According to optB88-vdW, KH2N in P4_2/ncm, No. 138 has a ΔEf of -0.55 eV atom⁻¹. When KH2N (P21/m) is measured, the formation enthalpy is -128.9 kJ/mol (single crystal, 298 K).
According to PBE+D3(BJ), MoSSe in P3m1, No. 156 (+3% biaxial strain in the (0001) plane) has an a-axis lattice constant of 3.306 Å, a cell length c of 24.52 Å, a theoretical density of 5.925 g/cc, a mean distance to the closest neighbouring atom of 2.475 Å, a shortest Se–X distance (X in the first shell) of 2.532 Å and a distance from Se to its farthest first-shell neighbor of 2.540 Å. In the lab, MoSSe (P3m1) shows a = 3.25 Å (film, 1 layer, 13 K, STM height profile).